Simulation summary

Hg3 S1 Te2 [No. 36]
functional: r2SCAN
atomic volume: 32.1 A^3/atom

NaLi2AuI4 [I-42m]
functional: mBEEF
atomic volume: 35.0 A^3/atom

full-Heusler Co2FeAl, uniaxially strained by +1.5% along [111]
functional: r2SCAN
atomic volume: 11.4 A^3/atom

Al1 As1 Ga1 P1 [No. 160]
functional: PET-MAD-S 1.6+D3(BJ) (machine-learned potential)
atomic volume: 21.3 A^3/atom

L12 ZrRh3 [No. 221]
functional: r2SCAN
atomic volume: 15.2 A^3/atom
lab value: volume 14.68 Å³/atom (diffraction)

C1 Ge4 [No. 160], +3% biaxial strain parallel to (0001)
functional: r2SCAN
atomic volume: 19.3 A^3/atom

Cd1 S3 Se1 Zn3 [No. 160]
functional: PBEsol
atomic volume: 21.3 A^3/atom

Hg1 Mo1 O4 [No. 15]
functional: MACE-MPA-0 (machine-learned potential)
atomic volume: 15.0 A^3/atom
lab value: volume 13.58 Å³/atom (diffraction)

As1 B3 In1 P3 [No. 156]
functional: LDA
atomic volume: 14.9 A^3/atom

Cu2 Ni1 Pt1 [No. 123]
functional: PET-OMat-S (machine-learned potential)
atomic volume: 12.6 A^3/atom

Al2 In1 P3 [No. 119], -1% biaxial strain parallel to (001)
functional: r2SCAN
atomic volume: 21.9 A^3/atom

Ag1 Cu2 Ir1 [No. 123], 2.5 GPa
functional: PET-OMat-S (machine-learned potential)
atomic volume: 13.8 A^3/atom

Pb6Bi3IBr2 [C2/m]
functional: SevenNet-l3i5 (machine-learned potential)
atomic volume: 36.9 A^3/atom

Ba1 O6 Ta2 [No. 162], +1.6% biaxial strain parallel to (0001)
functional: r2SCAN
atomic volume: 15.9 A^3/atom

Al8 Ti3 Y1 [No. 160]
functional: r2SCAN
atomic volume: 17.0 A^3/atom

ordered Mg0.2Zn0.8Te [No. 119]
functional: PET-MAD-S 1.6 (machine-learned potential)
atomic volume: 29.5 A^3/atom

CuAl2-type FeGe2, uniaxially strained by -0.8% along [001]
functional: LDA
atomic volume: 13.4 A^3/atom

zinc-blende BeS [No. 216], -1% biaxial strain parallel to (111)
functional: PBEsol
atomic volume: 13.9 A^3/atom

Ag1 Pd2 Zn1 [No. 2]
functional: HSE06
atomic volume: 15.4 A^3/atom

ScMo5 [C2/m]
functional: r2SCAN
atomic volume: 16.2 A^3/atom

M'-YTaO4 [P2/c]
functional: HSE06
atomic volume: 12.3 A^3/atom
lab value: volume 12.25 Å³/atom (diffraction)

Ge3 Ru4 Zr1 [No. 229]
functional: HSE06
atomic volume: 14.2 A^3/atom

Hg2 Mg1 Te6 Zn3 [No. 156]
functional: r²SCANh
atomic volume: 31.5 A^3/atom

ordered ZnS0.5Te0.5 [No. 156], uniaxially strained by +3% along [11-20]
functional: PBE0-1/3
atomic volume: 24.5 A^3/atom

LiNbO3-type MgTiO3 [No. 161], uniaxially strained by -1% along [0001]
functional: SCAN
atomic volume: 10.1 A^3/atom
lab value: unstrained MgTiO3 (R-3): volume 10.26 Å³/atom (diffraction)

N2 Ti1 V1 W2 [No. 44]
functional: r2SCAN
atomic volume: 11.5 A^3/atom

W2TiCuAl8 [P312]
functional: MACE-MPA-0 (machine-learned potential)
atomic volume: 15.1 A^3/atom

Ba1 O3 Sb1 [No. 148]
functional: HISS+SOC
atomic volume: 15.0 A^3/atom

YbRu2P2 [I4/mmm]
functional: HISS
atomic volume: 15.6 A^3/atom

Si5 Sn1 [No. 119]
functional: WC
atomic volume: 22.4 A^3/atom

Ga1 O1 Y3 [No. 221]
functional: HISS
atomic volume: 20.5 A^3/atom

MgSn2 [C2/c]
functional: r2SCAN
atomic volume: 24.9 A^3/atom